{"compound": "HgTl3Br5", "space_group": "I4/mcm", "method": "HSEsol", "calculated Eg^dir [eV]": 2.66, "calculated band gap with SOC [eV]": 2.49, "density ρ [g/cm³]": 7.07, "decomposition energy (negative if stable) [meV atom⁻¹]": 17}
{"compound": "Ni2B(112) surface", "space_group": "I4/mcm", "system": "spin-restricted", "method": "PBEsol", "WF [eV]": 5.0}
{"compound": "SnCaSr", "space_group": "Pnma", "method": "HSE06", "atomic volume [A^3/atom]": 35, "expt.": "volume = 35.12 Å³/atom (diffraction)"}
{"compound": "AuMg3Sr4", "space_group": "P4/mmm", "method": "r2SCAN", "density ρ [g/cm³]": 3.77, "decomposition energy (negative if stable) [meV atom⁻¹]": 73, "cohesive energy Ec [eV per atom]": 2.18, "electronic density of states at the Fermi level N(EF) [per eV per atom]": 0.80}
{"compound": "Al3Pd2Eu", "space_group": "P6/mmm", "method": "r2SCAN", "remark": "the magnetic order is undecided", "total magnetic moment per atom [μ_B/atom]": 1.2}
{"compound": "Hf2Te3(11-20) surface", "space_group": "R-3", "method": "r²SCAN+rVV10", "surface energy γ [J m-2]": 0.8}
{"compound": "Sn16Cd15NiAs24P8", "space_group": "P1", "method": "r²SCAN+rVV10", "total magnetic moment per atom [μ_B/atom]": 0.0}
{"compound": "Cu2ZnSnTeSe3", "space_group": "Cm", "method": "HSE06 with spin-orbit coupling where it matters, at 300 K", "m*_DOS,h (HSE06) [m_e]": 0.42}